Calculated properties

ordered Ga₀.₅Al₀.₅Se (I4/mcm) ((001) biaxial strain, ε = +1.5%) was studied in HSE06, where its lattice constant a equals 7.932 Å, its lattice constant c equals 6.179 Å, its density equals 4.351 g/cm³, its mean distance to the nearest neighbour equals 2.575 Å, its shortest distance from Al to its first shell of neighbours equals 2.403 Å and its longest distance from Al to its first shell of neighbours equals 2.403 Å. SnS2O8 (C2/m) (at 1 GPa) was studied in r2SCAN+rVV10, where its lattice constant a equals 9.560 Å, its lattice constant b equals 6.075 Å, its lattice constant c equals 4.717 Å, its density equals 3.845 g/cm³, its mean distance to the nearest neighbour equals 1.526 Å and its shortest distance from O to its first shell of neighbours equals 1.415 Å. Within PBEsol, U₃O₈ (Cmmm) is found to have a lattice constant a of 6.934 Å, a lattice constant b of 11.48 Å, a lattice constant c of 4.125 Å, a density of 8.516 g/cm³, a mean distance to the nearest neighbour of 2.088 Å and a shortest distance from U to its first shell of neighbours of 2.062 Å. When U3O8 (orthorhombic, Amm2) is measured, the density is 8.39 g/cm³ (theoretical density). Ba2IrO4 (I4/mmm) (+2% biaxial strain in the (001) plane) was studied in r2SCAN, where its lattice constant a equals 4.103 Å, its lattice constant c equals 13.19 Å, its density equals 7.938 g/cm³, its mean distance to the nearest neighbour equals 2.220 Å, its shortest distance from O to its first shell of neighbours equals 2.052 Å and its longest distance from O to its first shell of neighbours equals 2.055 Å. As measured, unstrained Ba2IrO4 (K2NiF4-type layered perovskite, tetragonal, I4/mmm) has a = 4.03, c = 13.333 Å. GaAlSTeSe (P1) (ordered P1 structure with 71% unlike-atom pairs) was studied in HSE06, where its lattice constant a equals 6.797 Å, its lattice constant b equals 6.846 Å, its lattice constant c equals 6.919 Å, its density equals 4.143 g/cm³ and its mean distance to the nearest neighbour equals 2.337 Å. Within r2SCAN, La₄AgS₇ (C2/m) ((010) biaxial strain, ε = +2.4%) is found to have a lattice constant a of 15.74 Å, a lattice constant b of 4.800 Å, a lattice constant c of 10.96 Å, a density of 4.729 g/cm³, a mean distance to the nearest neighbour of 2.694 Å and a shortest distance from La to its first shell of neighbours of 2.769 Å. Within r2SCAN, Au₃Cu (Pmmn) ((001) biaxial strain, ε = +1.6%) is found to have a lattice constant a of 4.767 Å, a lattice constant b of 5.682 Å, a lattice constant c of 4.831 Å, a density of 16.61 g/cm³, a mean distance to the nearest neighbour of 2.777 Å and a shortest distance from Cu to its first shell of neighbours of 2.786 Å. Within r2SCAN+rVV10, SnPbCd2Br4I4 (P-1) (+0.75% biaxial strain in the (100) plane) is found to have a lattice constant a of 7.863 Å, a lattice constant b of 8.027 Å, a lattice constant c of 8.597 Å, a density of 5.330 g/cm³, a mean distance to the nearest neighbour of 2.915 Å and a shortest distance from Sn to its first shell of neighbours of 2.995 Å. Within HSE06+D3, Cd₂Al₂Se₃Te₂ (P-3m1) ((0001) biaxial strain, ε = -1.5%) is found to have a lattice constant a of 4.050 Å, a lattice constant c of 16.96 Å, a density of 5.315 g/cm³, a mean distance to the nearest neighbour of 2.535 Å, a shortest distance from Al to its first shell of neighbours of 2.292 Å and a longest distance from Al to its first shell of neighbours of 2.292 Å. Ru₃OsTe₄Se₄ (C2/m) (under uniaxial strain of +1.5% in the [100] direction) was studied in r2SCAN, where its lattice constant a equals 10.48 Å, its lattice constant b equals 7.818 Å, its lattice constant c equals 7.908 Å, its density equals 8.620 g/cm³, its mean distance to the nearest neighbour equals 2.543 Å and its shortest distance from Os to its first shell of neighbours equals 2.504 Å. Within PBEsol, Ni₆CuGe (P-6m2) (under uniaxial strain of +1% in the [1-100] direction) is found to have a lattice constant a of 4.999 Å, a lattice constant c of 4.029 Å, a density of 9.366 g/cm³, a mean distance to the nearest neighbour of 2.459 Å, a shortest distance from Ge to its first shell of neighbours of 2.473 Å and a longest distance from Ge to its first shell of neighbours of 2.502 Å. Within HSE06+D3, SiClF₃ (Cmc2₁) (at p = 4 GPa) is found to have a lattice constant a of 6.775 Å, a lattice constant b of 9.643 Å, a lattice constant c of 4.586 Å, a density of 2.672 g/cm³, a mean distance to the nearest neighbour of 1.647 Å and a mean distance from the Si site to its 3 nearest neighbours of 1.568 Å. In₃Ga₅Se₅S₃ (P3m1) ((0001) biaxial strain, ε = +0.75%) was studied in r2SCAN+D3(BJ), where its lattice constant a equals 3.819 Å, its lattice constant c equals 32.15 Å, its density equals 4.843 g/cm³, its mean distance to the nearest neighbour equals 2.483 Å, its shortest distance from In to its first shell of neighbours equals 2.509 Å and its longest distance from In to its first shell of neighbours equals 2.787 Å. Within r2SCAN, Ga₆NP₅ (P3m1) is found to have a lattice constant a of 3.760 Å, a lattice constant c of 18.38 Å, a density of 4.334 g/cm³ and a mean distance to the nearest neighbour of 2.255 Å. Within HSE06+D3, C22F14 (C2/m) (at 8 GPa) is found to have a lattice constant a of 8.362 Å, a lattice constant b of 7.208 Å, a lattice constant c of 12.23 Å, a density of 2.483 g/cm³, a mean distance to the nearest neighbour of 1.317 Å and a shortest distance from C to its first shell of neighbours of 1.199 Å. In experiments on C22F14 (C2/m), a = 8.956, b = 7.671, c = 13.26 Å (X-ray diffraction, on the paper's own axes). Within r2SCAN+rVV10, AlB₂N₃ (Cm) (at p = 4.5 GPa) is found to have a lattice constant a of 12.31 Å, a lattice constant b of 2.617 Å, a lattice constant c of 7.296 Å, a density of 2.897 g/cm³, a mean distance to the nearest neighbour of 1.499 Å and a shortest distance from Al to its first shell of neighbours of 1.750 Å.